Computed values

Crystal  Symmetry  Case  Functional  Remark  Result  experiment
Sr2MoCrO6  P4/mmm  -  LDA  not the ground state  atomic volume 11.4 Å3/atom  -
FeCo2NiB2  Cm  -  BLYP  -  net magnetic moment μ 0.62 μ_B/atom  -
CdCl2-type NiI2  R-3m  -  LDA+U  not the ground state  largest single-site spin moment (m_max) 1.409 Bohr magnetons  ordered moment 1.6 μB (for Ni, 4.2 K, neutron diffraction)
Ru₃IrCo₃  P3m1  -  PET-OMat-S (machine-learned potential)  -  atomic volume 12.8 Å3/atom  -
Co2PdNi  P21/m  -  MACE-MPA-0 (machine-learned potential)  -  lowest q = 0 optical phonon frequency ν_opt (minus sign if imaginary) 97.67 cm-1  -
Hf₂ZrCN₂  C2/m  Immm-type ordering  PBEsol  -  calculated E_gap 0.00 eV  -
PbSiAsSb  R3m  -  LDA  -  E_form 0.18 eV atom⁻¹  -
HfTiO4  C2/m  +1.5% uniaxial strain along [010]  SevenNet-0 (machine-learned potential)  -  strain energy E_s 1.973 meV atom⁻¹; uniaxial stress (+ tensile, − compressive) 3.256 GPa  -
FePd  P6̄m2  -  PBEsol  -  lowest q = 0 optical phonon frequency ν_opt (minus sign if imaginary) 125.1 cm-1  -
Fe₄Co₃Ni  Pmm2  biaxial ε_∥ = -2%, (010) plane  PBEsol  doubtful  a-axis length 2.426 Å; length of lattice vector b 7.975 Å; unit cell dimension c 4.165 Å; theoretical density 9.458 g/cc; average nearest-neighbour interatomic distance 2.405 Å; minimum first-shell coordination distance d_min of Ni 2.407 Å  -
Hf₅CN₄  I4/m  -  PBE  -  calculated E_gap 0.00 eV  -
Pb₂NbSnO₆  P4/mmm  -  LDA  -  density of electronic states g(E) within roughly 0.2 eV on either side of the Fermi level 0.364 states/eV per atom  -
Ga₂AlBAs₄  P3m1  uniaxially strained by -1.5% along [11̄00]  PBEsol  -  strain energy E_s 1.612 meV atom⁻¹; uniaxial stress (+ tensile, − compressive) -1.764 GPa  -
Cu₂NiSe₃  P6̄m2  -  r2SCAN  -  net magnetic moment μ 0.18 μ_B/atom  -
cinnabar-type HgTe  -  -  PBEsol  -  calculated E_gap 0.30 eV  HgTe (F-43m): band gap 0.0 eV (300 K)
ZnTe  F-43m  at 1 GPa  RPBE  -  calculated min. direct gap 1.139 eV  ZnTe (F-43m) at ambient pressure: band gap 2.26 eV (bulk)
AuAlNCl  R3m  -  r²SCAN+D4  -  density of electronic states g(E) within roughly 0.2 eV on either side of the Fermi level 0.487 states/eV per atom; mean carrier speed at the Fermi energy 2.095 10⁵ m/s  -
tetragonal WO₃  P4/ncc  biaxial ε_∥ = +2.4%, (001) plane  PBEsol  -  atomic volume 14.1 Å3/atom  unstrained WO3 (P4/ncc): volume 13.74 Å³/atom (diffraction)
HfZr2TiO8  P2  at 3 GPa  PBEsol  doubtful  m_h* (harmonic average over directions) 2.735 m₀  -
InGaN₂  P3m1  uniaxially strained by -1.5% along [11̄00]  GFN1-xTB (tight binding)  -  atomic volume 14.9 Å3/atom  -
CdHg₂Zn₂S₅  Imm2  biaxial ε_∥ = -0.75%, (010) plane  Stillinger-Weber (force field)  -  strain energy E_s 0.964 meV atom⁻¹; ⟨σ_∥⟩ (tension positive) -0.898 GPa  -
molysite (FeCl₃)  -  uniaxially strained by +2% along [112̄0]  rVV10  not the ground state  net magnetic moment μ 1.25 μ_B/atom  -
ZrMoPBr  Pmm2  same cell size and shape as ZrMoPI  r2SCAN  -  calculated E_gap 0.00 eV  -
D022 Mn₃Ga  I4/mmm  -  PBEsol  -  calculated E_gap 0.00 eV  band gap 0 eV (tetragonal DO22, a metal, no gap)